PBEsol run on hcp Sn [P63/mmc] finished: K_0 = 55 GPa [experiment: Sn (I41/amd): bulk modulus = 58 GPa (polycrystal, 293 K)]
r²SCAN run on HfTi2C3 [I4/mmm] finished: K_0 = 249 GPa
PET-OMAD-S (machine-learned potential) run on AgAuLi2 [Fm-3m, cubic], cell parameters taken from AuAgZn2 finished: K_0 = 49 GPa
PBEsol run on AlBP2 [P-4m2, tetragonal], (110) plane strained biaxially by -0.75% finished: K_0 = 120 GPa
PBEsol run on CaSr3Te4 [Pm-3m, cubic] finished: K_0 = 37 GPa
PET-OMAD-S (machine-learned potential) run on IrSi3Zr [I4mm, tetragonal] finished: K_0 = 159 GPa
PBEsol run on AlGa2InP4 [I-42m, tetragonal] finished: K_0 = 80 GPa
PET-OMAD-S (machine-learned potential) run on nickel diselenide [Pa-3, cubic] finished: K_0 = 104 GPa
PBEsol run on half-Heusler GeInLi finished: K_0 = 48 GPa
PBE run on Pt [Fm-3m] finished: K_0 = 252 GPa [experiment: bulk modulus = 282.7 GPa (fcc, 300 K)]
PBEsol run on BeCdSSe [P3m1], -1.5% biaxial strain in the (0001) plane finished: K_0 = 68 GPa
PBEsol run on zinc-blende GaAs [F-43m] finished: K_0 = 69 GPa [experiment: bulk modulus = 75.5 GPa (zincblende, 300 K)]
LDA run on Ba3CdZn2 [P-3m1, trigonal] finished: K_0 = 29 GPa
SevenNet-0 (machine-learned potential) run on CHfNZr [P4/mmm, tetragonal] finished: K_0 = 252 GPa
PBEsol run on rock-salt TiN [Fm-3m] finished: K_0 = 300 GPa [experiment: bulk modulus = 282 GPa (powder, radial X-ray diffraction in a diamond-anvil cell at 54.7 degrees)]
PBEsol run on AlBAs2 [R3m], +1.6% biaxial strain in the (0001) plane finished: K_0 = 82 GPa
PET-OMAD-S (machine-learned potential) run on Nb2FeRuSb2 [P-4m2] finished: K_0 = 172 GPa
PBEsol run on AlB2-type TaB2 [P6/mmm], at 9 GPa finished: K_0 = 356 GPa [experiment: TaB2 (AlB2-type hexagonal, P6/mmm): bulk modulus = 336.3 GPa (powder, equation of state from high-pressure X-ray diffraction)]
PBEsol run on Au4Al3Ga5 [P-43m] finished: K_0 = 93 GPa
PET-OMat-S (machine-learned potential) run on Ti3W5 [R32, rhombohedral] finished: K_0 = 215 GPa
PBEsol run on iron pyrite (FeS2), P = 5 GPa finished: K_0 = 206 GPa [experiment: FeS2 (pyrite, Pa-3) at ambient pressure: bulk modulus = 142.7 GPa (298 K, adiabatic, from single-crystal constants)]
PBEsol run on MoPt2-type VPt2 [Immm] finished: K_0 = 282 GPa
PBEsol run on Sc2GaN3 [I4/mmm], -1.5% uniaxial strain along [001] finished: K_0 = 216 GPa
PET-OMAD-S (machine-learned potential) run on CuIr [P4/mmm, tetragonal] finished: K_0 = 234 GPa
PBE run on cubic BAs [F-43m] finished: K_0 = 132 GPa [experiment: bulk modulus = 148 GPa (cubic)]
PET-OMAD-S (machine-learned potential) run on Cu3Au-type Ag3Au finished: K_0 = 123 GPa
PBEsol run on AgIn2Ni3 [P-6m2, hexagonal] finished: K_0 = 122 GPa
PET-OMAD-S (machine-learned potential) run on rocksalt lithium bromide [Fm-3m, cubic], P = 15 GPa finished: K_0 = 72 GPa [experiment: LiBr (Fm-3m) at ambient pressure: bulk modulus = 24.3 GPa (piston volume)]
PBEsol run on α-MoB2 [P6/mmm], at 20 GPa finished: K_0 = 399 GPa [experiment: MoB2 (P6/mmm): bulk modulus = 317 GPa (powder, synchrotron XRD in a diamond anvil cell to 32.1 GPa)]
PBEsol run on tetragonal chromium monoboride [I4_1/amd, tetragonal] finished: K_0 = 322 GPa [experiment: CrB (Cmcm): bulk modulus = 269 GPa (powder, X-ray diffraction under hydrostatic compression)]
PBEsol run on BGaPSb [P3m1, trigonal] finished: K_0 = 92 GPa
PET-OMAD-S (machine-learned potential) run on trigonal yttrium oxyfluoride finished: K_0 = 137 GPa